- Pt₃BaB (P4mm, no. 99): r2SCAN V/N 17.5 Å^3/atom
- NiPtCoSi₃ (Pmm2, no. 25), under biaxial strain of -1% in the (100) plane: PET-OMat-S (machine-learned potential) (remark: doubtful: it relaxed to a cell whose proportions differ from the given one's by over 8%) V/N 13.8 Å^3/atom
- Co₂Y₂Mg₃ (Cmmm, no. 65): PET-OMat-S (machine-learned potential) V/N 21.7 Å^3/atom
- Cu₂Rb₅KBr₄ (C2/m, no. 12): HSE06 V/N 43.0 Å^3/atom
- Cu₃Co₃Fe₂ (P4̄m2, no. 115), uniaxial strain ∥ [110]: -2%: EAM (force field) V/N 11.5 Å^3/atom
- ScP (P63/mmc): PBEsol V/N 18.7 Å^3/atom; vs lab value: ScP (Fm-3m): volume 18.74 Å³/atom (diffraction)
- In₅Al₃Pd₂Ce (Cm, no. 8): PET-OMat-S (machine-learned potential) V/N 21.7 Å^3/atom
- Cs2NaTiCl6 (Fm-3m): PBEsol V/N 27.3 Å^3/atom